Computed values

Task: estimate the r²SCANh result for hexagonal YAlO3 (space group P63/mmc).
Answer: E_f -3.55 eV/atom
In experiments on YAlO3 (perovskite, Pnma), the formation enthalpy is -3.7589 eV/atom (298 K).

Task: estimate the rVV10 result for tetragonal Au2Tm (space group I4/mmm).
Answer: volume per atom 21.1 A^3/atom
Measurements on Au2Tm (I4/mmm) find a volume of 19.69 Å³/atom (diffraction).

Q: What does AM05 give for orthorhombic molybdenum(II) iodide (space group Cmce) (remark: it relaxed far from the starting structure)?
A: The m_spin(Mo) is 0.00 μ_B.

Task: estimate the PBEsol result for orthorhombic dicalcium ferrite (space group Pnma).
Answer: isotropic shear modulus 50.2 GPa, polycrystalline Young's modulus E 133 GPa, orientation-averaged Poisson's ratio 0.329, elastic stiffness coefficient c11 187 GPa, elastic stiffness coefficient c12 95.9 GPa and elastic stiffness coefficient c13 91.6 GPa

Task: estimate the revPBE result for orthorhombic NbCsB2O6 (space group Pmn21).
Answer: volume per atom 16.2 A^3/atom
Experimentally, it has a volume of 14.58 Å³/atom (diffraction).

Task: estimate the LDA result for Co2B (space group I4/mcm).
Answer: volume per atom 8.1 A^3/atom
In experiments on Co2B (I4/mcm), the volume is 8.85 Å³/atom (diffraction).

Task: estimate the r2SCAN result for sellaite (magnesium difluoride) (geometry from r2SCAN plus rVV10 nonlocal correlation) (remark: of the electrons alone, at long wavelengths).
Answer: refractive index 1.40 and birefringence δ 0.0125
In the lab, MgF2 (P42/mnm) shows a refractive index of 1.38 (approximate) and a size of the birefringence of 0.012 (single crystal, green light, optically positive).

Q: What does r²SCAN0 give for monoclinic tricalcium tungstate (space group P21/c)?
A: The unit-cell parameter a is 5.509 angstrom, the unit-cell parameter b is 5.786 angstrom, the c-axis lattice parameter is 9.657 angstrom and the unit cell parameter beta is 124.50 degrees.
Measurements on Ca3WO6 (P21/c) find a = 5.54, b = 5.79 Å (powder XRD, on the paper's own axes).

Q: What does r²SCAN+D3 give for tetragonal scheelite bismuth orthovanadate?
A: The E_f is -2.13 eV/atom.

Task: estimate the PBE0 result for GdAlO3 perovskite (space group Pnma).
Answer: elastic stiffness coefficient c33 394 GPa, elastic stiffness coefficient c44 147 GPa and elastic stiffness coefficient c66 162 GPa

Q: What does r²SCAN+rVV10 give for Ba2CuTeO6 (space group C2/m)?
A: The E_f is -2.08 eV/atom.

Q: What does revPBE give for rock salt yttrium mononitride (space group Fm-3m)?
A: The E_f is -1.56 eV/atom.
In the lab, it shows a formation enthalpy of -71.5 kcal/mol (fcc, 298 K).

Task: estimate the rVV10 result for hexagonal PbPt (space group P63/mmc).
Answer: volume per atom 24.0 A^3/atom
Experimentally, it has a volume of 21.49 Å³/atom (diffraction).

Q: What does vdW-DF2 give for wurtzite-stannite Cu2CdGeS4 (space group Pmn21)?
A: The volume per atom is 22.4 A^3/atom.
As measured, Cu2CdGeS4 (Pmn21) has a volume of 19.85 Å³/atom (diffraction).

Task: estimate the r²SCAN+D4 result for alpha-trimagnesium dibismuthide (space group P-3m1).
Answer: theoretical bandgap energy 0.27 eV
Measurements on Mg3Bi2 (amorphous) find an optical gap of 0.15 eV (film, possibly lowered by composition fluctuations, optical measurements).

Task: estimate the PBE result for CdCl2-type cobalt dichloride (space group R-3m).
Answer: theoretical bandgap energy 0.41 eV
When CoCl2 (R-3m) is measured, the optical gap is 3.35 eV (single crystal, charge-transfer absorption edge).

Task: estimate the PBE0 result for tetragonal Sn2RbBr5 (space group I4/mcm).
Answer: E_f -1.11 eV/atom

Q: What does rev-vdW-DF2 give for tetragonal CoLaGe3 (space group I4mm)?
A: The m_spin(Co) is 0.00 μ_B.

Q: What does optB88-vdW give for monoclinic Ta2K3AsSe11 (space group Cc)?
A: The volume per atom is 28.0 A^3/atom.
In the lab, it shows a volume of 27.78 Å³/atom (diffraction).

Q: What does r²SCAN0 give for tetragonal germanium oxide?
A: The theoretical smallest direct band-gap energy E_g,dir is 5.43 eV.
Experimentally, it has a band gap of 4.68 eV (rutile, 10 K, optical absorption).

Task: estimate the PBEsol result for Ag8GeS6 (space group Pna21) (remark: it relaxed far from the starting structure).
Answer: E_f -0.14 eV/atom
As measured, it has a formation enthalpy of -310 kJ/mol, or -0.214 eV/atom (298 K, EMF).

Q: What does vdW-DF-cx give for β-gallia (space group C2/m)?
A: The theoretical bandgap energy is 2.22 eV.
Experimentally, it has a band gap of 4.8 eV (approximate).

Task: estimate the revPBE result for PdPb2 (space group I4/mcm).
Answer: E_f -0.19 eV/atom

Q: What does revPBE+D3 give for AlMnCu2 Heusler alloy?
A: The m_spin(Mn) is 3.26 μ_B.
In the lab, AlMnCu2 (Fm-3m) shows an ordered moment of 4 μB (Heusler, for Mn).